DFT results

LaNiBi in F4̄3m, No. 216 / DFT (r2SCAN) / calculated density 8.96 g/cm³ / signed distance to the hull of all other phases (positive above) 115 meV atom⁻¹ / cohesive energy 4.38 eV atom⁻¹
Ca₃Zn₂V₃O₁₂ in I4₁/acd, No. 142 / r2SCAN+U / modulus of rigidity (G) 56 GPa / E-modulus 146 GPa
Ni₄VO₅ in I4/m, No. 87, temperature: 300 / r2SCAN+U / r2SCAN+U BTE 4ph share of heat-carrying phonon scattering at T = 300 K 4.8 % / phonon mean free path at 50% cumulative lattice thermal conductivity at 300 K (BTE, r2SCAN+U) 84.3 nm / enhancement of lattice thermal conductivity by isotopic purification at 300 K (r2SCAN+U) 2.1 %
MgNiO₂ in R3̄m, No. 166 / r2SCAN+U / min ω_opt(Γ) 241 1/cm
Pt₂Rh₃O₆ in P3̄m1, No. 164, (0001) slab / r2SCAN+D4 / surface energy 0.3 J/m²
MgAs₂Te₄ in R3̄m, No. 166 / hybrid DFT (HSE06) / computed minimum direct band gap 0.84 eV
WMoO6 in P21/c / DFT (r2SCAN) / volume 13 Å³/atom
MgTi₄N₄ in I4/mmm, No. 139 / DFT-PBEsol / modulus of rigidity (G) 140 GPa / E-modulus 343 GPa
Ti₆Sn₇O₂₆ in P4̄2₁m, No. 113 / HSE06, on the structure from r2SCAN, of the electrons alone, at long wavelengths / birefringence Δn calculated with HSE06 0.110 / HSE06 refractive index 2.169
AlHf₄N₅ in P3m1, No. 156 / DFT (r2SCAN) / ΔH_f -1.7 eV atom⁻¹
PbTi₂O₆ in C2/m, No. 12 / r2SCAN+rVV10 / modulus of rigidity (G) 67 GPa / E-modulus 176 GPa
YTh₂H₆ in P3̄m1, No. 164, spin-orbit: if heavy / Ziman's formula (on r2SCAN's electron-phonon coupling, with PBEsol's spin-orbit correction) / temperature coefficient of the phonon-limited resistivity at 300 K (r2SCAN, with any spin-orbit correction) 0.418 % per K
ordered In₀.₂Ga₀.₄Al₀.₄Sb in C2, No. 5 / DFT (r2SCAN) / ε_elec from r2SCAN 12.66
MoBO₄ in I4₁/amd, No. 141 / r2SCAN+U / net magnetization 0.0 μB per atom
WSeS in P31m, No. 157 / hybrid DFT (HSE06) / computed minimum direct band gap 1.36 eV [experiment: WSeS (alloy, P63/mmc): optical gap 1.77 eV (1 layer, micro-photoluminescence peak)]
FeAlN₂ in Pna2₁, No. 33 / hybrid DFT (HSE06) / computed minimum direct band gap 3.41 eV
In₂Te in P4/nmm, No. 129, (110) slab / r2SCAN+rVV10 / surface energy 0.4 J/m²
In₂MoS₂ in P6̄m2, No. 187 / vdW-DF-cx / net magnetization 0.0 μB per atom
Ca3Pd in Pnma / DFT (r2SCAN) / reflectance difference between polarizations at 633 nm 9 points / mean imaginary relative permittivity ε″ due to interband transitions in the 800–2500 nm range 33.2 / average 700–1350 nm optical absorption per particle volume for a small spherical nanoparticle in water 5.9 μm² per μm³ / average 400–700 nm optical absorption per particle volume for a small spherical nanoparticle in water 53.7 μm² per μm³
Ag2CdGeS4 in I-42m, temperature: 300 / DFT-PBEsol / c-axis lattice thermal conductivity at 300 K (BTE, PBEsol) 0.75 W/m-K
KBiTe₂ in R3̄m, No. 166 / r2SCAN+rVV10 / bulk modulus 30 GPa
Ba10Mg2Al2OsTa2W3O30 in Immm / r2SCAN+U, of the electrons alone, at long wavelengths / n 2.516 / refractive index anisotropy (Δn) 0.722
AgZn₂BO₄ in I4̄2m, No. 121 / Boltzmann equation in r2SCAN / off-diagonal fraction κ_OD/κ_L at 300 K (BTE, r2SCAN) 3.16 % / κ_L,max/κ_L,min at 300 K (r2SCAN, BTE) 1.37 / lowest principal lattice thermal conductivity at 300 K from the phonon Boltzmann equation with r2SCAN force constants 5.29 W/m-K / average frequency-normalised phonon broadening at 300 K at the r2SCAN level 2.0 % / orientationally averaged κ_lat at 300 K from r2SCAN 6.59 W/m-K
monoclinic GaAlO₃ in C2/m, No. 12 / hybrid DFT (HSE06) / computed minimum direct band gap 5.22 eV / calculated density 4.89 g/cm³ / signed distance to the hull of all other phases (positive above) 1 meV atom⁻¹ [experiment: GaAlO3 (alloy, R-3c): band gap 6.45 eV (film, XPS energy-loss onset)]
PbHfCl6 in C2/c / r2SCAN+rVV10 / volume 27 Å³/atom
ScNbO4 in I-4m2, gap: HSE06, wavelength: 193, thickness: 500 / an independent-particle absorption spectrum (r2SCAN, shifted to HSE06's gap) / computed absorption onset relative to the band gap 0.25 eV / refractive index at 193 nm 2.76 / refractive-index anisotropy at 193 nm 0.391
LiAl₃SiSb₂ in P3m1, No. 156 / DFT (r2SCAN) / volume 24 Å³/atom
ZrTa2C3 in Immm / linear response in r2SCAN / electron-phonon coupling strength 0.71
Cu2CdSiS4 in Pmc21 / Boltzmann transport at a constant relaxation time (r2SCAN's bands fitted to HSE06's, with spin-orbit coupling) / n-type power factor anisotropy at 600 K (best-axis peak over worst-axis value at the same doping) 1.6 / p-type PF_best/PF_worst at 600 K and the optimal doping for the best axis 8.0 / Fermi surface complexity factor at a hole concentration of 10²¹ cm⁻³ and 600 K 1.3
Mg₃Zr₉C₂N₁₀ in P3̄m1, No. 164 / phonons alone in r2SCAN, at 300 K / r2SCAN electron mean free path at 300 K 10.4 nm
SrHfS₂ in P6₃/mmc, No. 194, (101̄2) slab / DFT (r2SCAN) / surface energy 0.7 J/m²
FeF₃ in P6₃22, No. 182, (112̄2) slab / r2SCAN+U / surface energy 0.9 J/m²